DFT results

EAM (force field) run on Co1 Cu2 Ni1 (space group No. 12) finished: volume = 11.4 Å³ per atom
MS2 run on Al2 B1 In1 N4 (space group No. 111) finished: volume = 10.2 Å³ per atom
GFN1-xTB (tight binding) run on ordered Ga0.5Al0.5P (space group No. 160) finished: volume = 23.0 Å³ per atom
rSCAN run on TaNbCuNi (space group P4mm) finished: volume = 14.6 Å³ per atom
r2SCAN-L run on Ag1 Cu3 In1 Mg1 (space group No. 160) finished: volume = 15.8 Å³ per atom
LDA run on Hf3TiCN3 (space group Pmmm) finished: volume = 10.9 Å³ per atom
BEEF-vdW run on CuAuZnPbSe4 (space group I-4) finished: volume = 27.0 Å³ per atom
HSE06 run on Al1 Rh1 Ti2 (space group No. 123) finished: volume = 15.0 Å³ per atom
optB88-vdW run on Cu3 S2 Se1 Ta1 Te1 (space group No. 8) finished: volume = 23.1 Å³ per atom
MACE-MPA-0 (machine-learned potential) run on aluminum sulfide (space group No. 148) finished: volume = 18.1 Å³ per atom
PET-OMat-S (machine-learned potential) run on Au1 Ta1 (space group No. 123) finished: volume = 17.6 Å³ per atom
r2SCAN run on Zr4RhGe (space group I422) finished: volume = 19.8 Å³ per atom
r2SCAN run on n = 2 Ruddlesden–Popper Sr3Ti2O7 finished: volume = 12.9 Å³ per atom; vs lab value: volume = 12.92 Å³/atom (diffraction)
vdW-DF-cx run on BGaAlP3 (space group P3m1) finished: volume = 17.5 Å³ per atom
vdW-DF3-opt1 run on cinnabar-type mercury selenide finished: volume = 25.9 Å³ per atom; vs lab value: HgSe (F-43m): volume = 27.98 Å³/atom (diffraction)
r2SCAN+D3(BJ)-ATM run on Au1 Fr1 S1 (space group No. 63) finished: volume = 38.3 Å³ per atom